DFT results

rev-vdW-DF2 gives CrB-type CuZr ((100) biaxial strain, ε_∥ = +3%, ε_⊥ = 0) a density of states within about 0.2 eV of the Fermi level of 1.035 states/eV per atom, a mean Fermi velocity of 2.290 10⁵ m/s, an energy relative to the unstrained cell of 26.66 meV/atom and a mean in-plane stress, positive in tension of 7.340 GPa.

r2SCAN+SOC predicts that orthorhombic C1 Si1 Zr2 (Pmmn, orthorhombic) has a density of states within about 0.2 eV of the Fermi level of 0.233 states/eV per atom.

rev-vdW-DF2 predicts that SnGeSTe (R3m) (-2.4% biaxial strain in the (0001) plane) has a lowest optical phonon at the zone centre (negative if imaginary) of 61.77 cm⁻¹.

LAK predicts that rhombohedral Hf1 Mg2 O6 Si1 (R3, rhombohedral) has a theoretical smallest direct gap of 5.703 eV.

PBE+D3(BJ) predicts that orthorhombic Al1 B7 N8 (Pmm2, orthorhombic) has a mean electron effective mass of 0.64 electron masses.

MACE-MPA-0 (machine-learned potential) predicts that tetragonal lanthanum gallium scandium oxide (La2GaScO6) (P4/mmm, tetragonal) has a volume of 12.7 Å³ per atom.

LDA predicts that YV2CoH6 (Amm2) has a net magnetic moment of 0.08 μB per atom.

PBEsol predicts that NaLiAl2O4 (C2/m) (+3.6% shear strain between [001] and [010]) has an energy relative to the unstrained cell of 4.835 meV/atom and a shear stress of 4.862 GPa.

r2SCAN gives rhombohedral zirconium tin sulfide (ZrSn3S8) (R-3m, rhombohedral) (remark: doubtful) a static dielectric constant of 24.4.

PBE gives rhombohedral Li16 N8 O1 Sb2 (R-3, rhombohedral) (under 3 GPa) a volume of 9.5 Å³ per atom.

r2SCAN gives rhombohedral barium nickel hafnium oxide (BaNi2Hf2O8) (R-3, rhombohedral) a net magnetic moment of 0.00 μB per atom.

PBE gives tetragonal potassium sodium chloride (K2NaCl3) (I4/mmm, tetragonal) ((001) biaxial strain, ε_∥ = -3%, ε_⊥ = 0) a hole mass (harmonic mean over directions) of 1.786 m_e, an energy relative to the unstrained cell of 11.12 meV/atom and a mean in-plane stress, positive in tension of -1.756 GPa.

PBE+D3(BJ) gives In3GaSe4 (P3m1) (-1% biaxial strain in the (10-10) plane) an energy relative to the unstrained cell of 0.998 meV/atom and a mean in-plane stress, positive in tension of -0.586 GPa.

PBE gives cubic rubidium tungsten chloride (Rb2WCl6) (Fm-3m, cubic) (under 0.5 GPa) a volume of 28.3 Å³ per atom. Experiment gives Rb2WCl6 (Fm-3m) at ambient pressure a volume of 27.42 Å³/atom (293 K, diffraction).

HSE06@PBE gives BaAg2Se2 (I4/mmm) (+2% biaxial strain in the (001) plane, other dimensions held) a theoretical band gap of 1.17 eV.

PBE predicts that NbP (I41md) (-2% biaxial strain in the (001) plane) has a volume of 15.7 Å³ per atom.

MACE-MPA-0 (machine-learned potential) predicts that rhombohedral intermetallic LuYCu6 (R-3m, rhombohedral) has a bulk modulus of 79 GPa.

HSE06@PBE predicts that CO2 (Fddd) has a theoretical band gap of 7.67 eV.

GFN1-xTB (tight binding) predicts that cubic magnesium titanium oxide (MgTi2O4) (Fd-3m, cubic) has a volume of 9.2 Å³ per atom.

PBE+D3(BJ) gives 2H-InSe (P63/mmc, hexagonal) (under 2 GPa) a bulk modulus of 40 GPa. When InSe (phase not stated) at ambient pressure is measured, the bulk modulus is 24 GPa.

PBEsol gives fct PtFe (under 6 GPa) a lattice constant a of 3.144 Å, a lattice constant c of 2.677 Å, a density of 15.75 g/cm³, a mean distance to the nearest neighbour of 2.595 Å, a shortest distance from Fe to its first shell of neighbours of 2.595 Å and a longest distance from Fe to its first shell of neighbours of 2.677 Å. As measured, PtFe (ordered PtFe, P4/mmm) at ambient pressure has a = 2.719, c = 3.722 Å (small tetragonal cell). As measured, PtFe (tetraferroplatinum, tetragonal, P4/mmm) at ambient pressure has a density of 15.16 g/cm³.

PBE+D3(BJ) gives trigonal ordered Zr0.5Ti0.5SSe (P3m1, trigonal) (biaxially strained by -3% in the (0001) plane) a strain normal to the (0001) plane of 1.964 %.

PBE gives cubic ordered Ga0.75Al0.25N (P-43m, cubic) (biaxially strained by +1% in the (110) plane) an energy relative to the unstrained cell of 2.803 meV/atom and a mean in-plane stress, positive in tension of 3.871 GPa.

PBE gives NaO (P42/mmc) (remark: without LO-TO splitting) a highest zone-center phonon frequency of 393 cm⁻¹. Experimentally, NaO (P-62m) has a highest zone-centre phonon of 793 cm⁻¹ (powder, Raman spectroscopy).